First-principles data

With r²SCAN+rVV10, we obtain for Zn2AlAsTe2 (space group #156) a mean atomic volume of 26.1 Å³/atom.
With r²SCAN, we obtain for Ga2B3P5O20 (space group #5) a mean atomic volume of 12.0 Å³/atom.
With r²SCAN+U, we obtain for FeAl3O6 (space group #33) a mean atomic volume of 9.5 Å³/atom.
Calculations on GdMg7 (space group #166) with PBE yield a mean atomic volume of 24.2 Å³/atom.
Calculations on Yb2Ni2O7 (space group #227) with r²SCAN+U yield a mean atomic volume of 10.4 Å³/atom.
Measurements on KAuTe (P63/mmc) find a volume of 30.36 Å³/atom (diffraction). With r²SCAN, we obtain for KAuTe (space group #51) a mean atomic volume of 34.1 Å³/atom.
With HSE06, we obtain for LiTlSO4 (space group P63) a mean atomic volume of 15.4 Å³/atom.
With rev-vdW-DF2, we obtain for BiGaO3 (space group #8) a mean atomic volume of 13.2 Å³/atom.
With r²SCAN, we obtain for LaAgBiSb (space group #129) a mean atomic volume of 27.7 Å³/atom.
Calculations on NaTl3 (space group #139) with r²SCAN yield a mean atomic volume of 28.2 Å³/atom.
With r²SCAN, we obtain for Ti3CuN (space group Cmcm) a mean atomic volume of 13.0 Å³/atom.
In the lab, CsVBr3 (P63/mmc) shows a volume of 31.36 Å³/atom (diffraction). With HSE06, we obtain for CsVBr3 (space group #194) a mean atomic volume of 33.4 Å³/atom.